Within optB86b-vdW, Se replacing I (next to 4 Hf) in Hf2I3P3 (Pm) (16.7% Se) is found to have a density of states N(E) averaged over approximately EF ± 0.4 eV of 0.230 states/eV per atom. The (11-20) surface of TiTaC (P3m1) (7.6 Å film) was studied in DFT (r2SCAN), where its specific surface energy equals 3.18 J/m2. Within DFT (PBEsol), Al replacing Si (next to 1 Mo, 5 Pt and 2 Si) in MoPt2Si3 (Pmc21) (1 in 12) is found to have an a of 3.487 Å, a b of 9.177 Å, a lattice parameter c of 5.473 Å, a mean dopant–neighbour distance over the 8 closest atoms of 2.617 Å and a change in cell volume per atom of 0.440 %. Within HSE06+D3(BJ)-ATM, orthorhombic perovskite LaO3Sc is found to have a theoretical smallest valence-to-conduction band gap at the same k-point of 5.894 eV. When it is measured, the band gap is 6.0 eV (onset of optical conductivity). Within rVV10, BrCoS (Pmmn) is found to have an a of 3.439 Å, a b of 4.464 Å, a lattice parameter c of 7.825 Å, a mass density of 4.725 g/cc, a ⟨dNN⟩ of 2.319 Å and an average interlayer spacing of 7.825 Å. A neutral Se-on-Sn antisite in a sheet of SnSSe (under +2.4% of biaxial strain in its plane, 36-atom cell) was studied in DFT (PBEsol), where its geometric thickness (center to center of the outermost atoms) equals 3.025 Å, its avg. 1NN radial relaxation around the defect (+ outward, − inward) equals -0.011 Å and its largest atomic shift in the host crystal equals 0.122 Å. Within r2SCAN+D3(BJ), the (010) surface of Cd4SeTe3 (Cm) (4.6 Å film) is found to have an IP of 5.89 eV. Within DFT (PBE), PtSSe3Sn (C2/m) (remark: doubtful: it includes the strain energy of another functional's geometry) is found to have a ΔEf of -0.36 eV/atom.